TaSbO5 (I4mm) / PW91 / energy of formation -1.76 eV/atom
WReTe4 (Pm) / PBE+D3(BJ) / energy of formation -0.04 eV/atom
cubic double perovskite La2CoFeO6 / DFT-PBEsol (remark: doubtful: it includes the strain energy of another functional's geometry) / energy of formation -2.43 eV/atom
EuPdPtAs2 (P4/nmm) / MACE-MPA-0 (machine-learned potential) / energy of formation -0.78 eV/atom
NiPt (R-3m) / DFT-PBE / energy of formation 0.00 eV/atom; vs experimental value: NiPt (P4/mmm): formation enthalpy -19 kJ/mol, or -0.096 eV/atom (298 K, calorimetry)
MgSc2PbO6 (Imm2) / SevenNet-l3i5+D3(BJ) (machine-learned potential) / energy of formation -2.53 eV/atom
AuSbSn2 (P-3m1) / DFT-PBE / energy of formation -0.04 eV/atom
WRu11 (R32) / PET-MAD-S 1.6 (machine-learned potential) / energy of formation -0.01 eV/atom
HfMoS4 (P-6m2) / PBE+D3(BJ) / energy of formation -1.17 eV/atom
ordered Sn0.5Si0.5Sb (R3m) / r2SCAN+rVV10 / energy of formation 0.24 eV/atom
Re3Mn3In2C2 (P-4m2) / DFT-PBEsol (remark: not the ground state) / energy of formation 0.19 eV/atom
Al6Se7 (P2_1/m) / PET-OMat-S (machine-learned potential) / energy of formation -0.63 eV/atom